{"compound": "SrLa2SnO6", "space_group": "R-3", "system": "on the lattice of CaLa2SnO6", "method": "GW (G₀W₀@HSE06)", "calculated VBM–CBM gap [eV]": 6.35}
{"compound": "MgGeO3", "space_group": "P2_1/m", "system": "+3% uniaxial strain along [010]", "experiment": "unstrained MgGeO3 (Pbca): optical gap = 5.68 eV (polycrystal, 295 K, diffuse reflectance)", "method": "HSE06+D3", "calculated VBM–CBM gap [eV]": 4.92}